First-principles data

Compound	Space group	Method	Result	expt.
tetragonal Ti3Pt2NiGe3	I-4m2	MACE-MPA-0 (machine-learned potential)	VRH shear modulus G 53.58 GPa; VRH Young's modulus 143.7 GPa; C11 224.2 GPa; C12 99.00 GPa; C13 127.5 GPa; C33 202.5 GPa	-
cubic Ti4FeCo3	Im-3m	PET-OMat-S (machine-learned potential)	VRH shear modulus G 65.23 GPa; VRH Young's modulus 172.1 GPa; highest phonon frequency at q = 0 for the cell used in the calculation 288.4 cm⁻¹; energy relative to the composition-weighted average of TiFe and TiCo in their Pm-3m forms 2.215 meV per atom; ν_H 0.319; longitudinal wave velocity of the polycrystalline aggregate 6.051 km/s	-
tetragonal Ba2Mg	I4/mcm	MACE-MPA-0 (machine-learned potential)	VRH shear modulus G 4.28 GPa; VRH Young's modulus 11.19 GPa; C11 15.00 GPa; C12 8.57 GPa; C13 7.51 GPa; C33 11.54 GPa	-
rhombohedral ZnGeBr6	R3	PET-MAD-S 1.6+D3(BJ) (machine-learned potential)	VRH shear modulus G 10.20 GPa; VRH Young's modulus 25.94 GPa; C11 51.90 GPa; C12 20.63 GPa; C13 3.67 GPa; C33 26.68 GPa	-
CdNiS2	P3m1	DFT (PBE)	VRH shear modulus G 15.99 GPa; VRH Young's modulus 44.02 GPa; C11 80.98 GPa; C12 49.45 GPa; C13 40.28 GPa; C33 117.9 GPa	-
rhombohedral PbCdTe2	R-3m	PET-OMat-S (machine-learned potential)	VRH shear modulus G 14.95 GPa; VRH Young's modulus 39.95 GPa; C11 58.94 GPa; C12 30.88 GPa; C13 31.54 GPa; C33 60.12 GPa	-
WIrO4	P21/c	MACE-MPA-0 (machine-learned potential)	VRH shear modulus G 70.67 GPa; VRH Young's modulus 192.6 GPa; ν_H 0.363; longitudinal wave velocity of the polycrystalline aggregate 5.596 km/s; transverse elastic wave velocity in the polycrystal 2.598 km/s; Debye temperature from elastic constants 384.4 K	-
triclinic SnPbGe2Si20	P1	GFN1-xTB (tight binding)	VRH shear modulus G 38.86 GPa; VRH Young's modulus 99.63 GPa; highest phonon frequency at q = 0 for the cell used in the calculation 456.8 cm⁻¹; energy relative to the composition-weighted average of SnGeSi10 and PbGeSi10 in their Cm forms 0.604 meV per atom; ν_H 0.282; longitudinal wave velocity of the polycrystalline aggregate 6.447 km/s	-
monoclinic WMoSi4	C2/m	MACE-MPA-0 (machine-learned potential)	VRH shear modulus G 188.1 GPa; VRH Young's modulus 460.6 GPa	-
monoclinic Pt6CoNiSi8	Cm	PET-OMat-S (machine-learned potential)	VRH shear modulus G 68.60 GPa; VRH Young's modulus 182.1 GPa; highest phonon frequency at q = 0 for the cell used in the calculation 430.4 cm⁻¹; energy relative to the composition-weighted average of Pt3NiSi4 and Pt3CoSi4 in their Cmc21 forms -0.146 meV per atom	-
trigonal In3PSb2	P3m1	SevenNet-l3i5 (machine-learned potential)	VRH shear modulus G 16.15 GPa; VRH Young's modulus 42.92 GPa; C11 64.20 GPa; C12 31.37 GPa; C13 28.01 GPa; C33 73.89 GPa	-
monoclinic ZrHf2CN2	C2	MACE-MPA-0 (machine-learned potential)	VRH shear modulus G 176.0 GPa; VRH Young's modulus 437.1 GPa; highest phonon frequency at q = 0 for the cell used in the calculation 600.0 cm⁻¹; energy relative to the composition-weighted average of ZrHf2N3 and ZrHf2C3 in their Immm forms -64.81 meV per atom	-
HfZrGe2O8	Cm	MACE-MPA-0 (machine-learned potential)	VRH shear modulus G 25.41 GPa; VRH Young's modulus 71.73 GPa; highest phonon frequency at q = 0 for the cell used in the calculation 853.5 cm⁻¹; energy relative to the composition-weighted average of ZrGeO4 and HfGeO4 in their C2/m forms 0.603 meV per atom; ν_H 0.411; longitudinal wave velocity of the polycrystalline aggregate 5.464 km/s	-
monoclinic ZrSnS2Se2	P2/m	DFT-LDA	VRH shear modulus G 20.74 GPa; VRH Young's modulus 53.23 GPa; ν_H 0.283	-
tetragonal NaSbN2	I-42d	PET-MAD-S 1.6 (machine-learned potential)	VRH shear modulus G 33.91 GPa; VRH Young's modulus 87.46 GPa; C11 146.4 GPa; C12 30.47 GPa; C13 59.63 GPa; C33 66.63 GPa	-
beta-Mg2Si	-	DFT (PBE)	VRH shear modulus G 45.92 GPa; VRH Young's modulus 107.7 GPa; C11 117.0 GPa; C12 23.61 GPa; C44 45.40 GPa; ν_H 0.172	shear modulus = 47.6 GPa (Voigt average from measured stiffnesses), Young's modulus = 110 GPa (resonant ultrasound), C11 = 121 GPa (300 K), C12 = 22 GPa, C44 = 46.4 GPa (300 K), Poisson's ratio = 0.18
orthorhombic Ba2SnAs2	Cmc21	DFT (PBEsol)	VRH shear modulus G 18.81 GPa; VRH Young's modulus 48.09 GPa; highest phonon frequency at q = 0 for the cell used in the calculation 194.4 cm⁻¹; ν_H 0.279; longitudinal wave velocity of the polycrystalline aggregate 3.286 km/s; transverse elastic wave velocity in the polycrystal 1.821 km/s	-
cubic Y4Bi3Sb	Pm-3m	DFT (PBE)	VRH shear modulus G 32.70 GPa; VRH Young's modulus 82.04 GPa; highest phonon frequency at q = 0 for the cell used in the calculation 147.6 cm⁻¹; energy relative to the composition-weighted average of YBi and YSb in their Fm-3m forms 3.682 meV per atom; ν_H 0.255; longitudinal wave velocity of the polycrystalline aggregate 3.679 km/s	-
halite (NaCl)	-	PET-OMat-S (machine-learned potential)	VRH shear modulus G 14.73 GPa; VRH Young's modulus 36.57 GPa; C11 46.78 GPa; C12 11.91 GPa; C44 13.16 GPa; ν_H 0.241	shear modulus = 14.8 GPa, Young's modulus = 40 GPa (rock salt), C11 = 49 GPa (rock salt), C12 = 12.8 GPa (293 K), C44 = 12.6 GPa (rocksalt, single crystal, adiabatic), Poisson's ratio = 0.26 (single crystal, 300 K, isotropic average of handbook single-crystal elastic constants)
rhombohedral Ag2TaNbO6	R3	DFT (r2SCAN)	VRH shear modulus G 44.08 GPa; VRH Young's modulus 121.3 GPa; C11 241.2 GPa; C12 131.2 GPa; C13 118.6 GPa; C33 243.3 GPa	-
tetragonal Cd2SSe	P-4m2	PET-OMat-S+D3(BJ) (machine-learned potential)	VRH shear modulus G 15.20 GPa; VRH Young's modulus 41.67 GPa; C11 80.28 GPa; C12 32.95 GPa; C13 47.89 GPa; C33 64.82 GPa	-
monoclinic Al4In2As5P	Cm	PET-OMat-S (machine-learned potential)	VRH shear modulus G 35.05 GPa; VRH Young's modulus 88.61 GPa; highest phonon frequency at q = 0 for the cell used in the calculation 402.9 cm⁻¹; energy relative to the composition-weighted average of In6As5P and Al6As5P in their Cm forms 5.601 meV per atom; ν_H 0.264; empirically estimated Vickers hardness 5.292 GPa	-
hexagonal SnSiC2	P63mc	SevenNet-l3i5 (machine-learned potential)	VRH shear modulus G 90.72 GPa; VRH Young's modulus 227.6 GPa; C11 278.6 GPa; C12 113.3 GPa; C13 65.06 GPa; C33 345.7 GPa	-
ZrBe	C2/m	PET-OMAD-S (machine-learned potential)	VRH shear modulus G 47.99 GPa; VRH Young's modulus 123.5 GPa; highest phonon frequency at q = 0 for the cell used in the calculation 583.4 cm⁻¹; ν_H 0.287; longitudinal wave velocity of the polycrystalline aggregate 5.518 km/s; transverse elastic wave velocity in the polycrystal 3.016 km/s	-